First-principles data

| crystal | space group | case | theory | remark | result | observed |
|---|---|---|---|---|---|---|
| KBr | R-3m, #166 | substitutional Te impurity at the Br site, -2.4% biaxial strain in the (111) plane, 1/16 doping | MACE-MPA-0+D3(BJ) (machine-learned potential) | - | substitution energy E_sub 3.4 eV | - |
| LiYAlSi2 | Imm2 | (100) surface, 6.0 Å film | DFT (PBEsol) | - | WF 3.9 eV | - |
| alpha-GaN (10-10) surface | - | 5.6 Å thick film | PBE0@PBE | - | electron affinity 3.3 eV | electron affinity 4.06 eV ((10-10) face, scanning tunnelling spectroscopy in vacuum) |
| WMo2 | C2/m | (010) surface, 6.6 Å film | DFT (r2SCAN) | - | calculated bandgap 0.0 eV | - |
| GaAl2Sb3 | P3m1 | (11-20) surface, 8.7 Å film | DFT (r2SCAN) | doubtful: it includes the strain energy of another functional's geometry | specific surface energy 0.6 J m-2 | - |
| In2GaP3 | P3m1 | under +0.5% of biaxial strain in the (0001) plane ({111} on the underlying cubic axes) | DFT (PBEsol) | - | unit cell dimension a 4.073 Å; c 9.914 Å | - |
| La3Pb7 | Cmmm | (100) surface, 7.1 Å film | DFT (PBE) | - | WF 3.6 eV | - |
| ZrCl | - | S substituting for Cl in a sheet, 25% S | DFT (PBEsol) | doubtful | density of states within about 0.4 eV of the Fermi energy 0.385 states/eV per atom | - |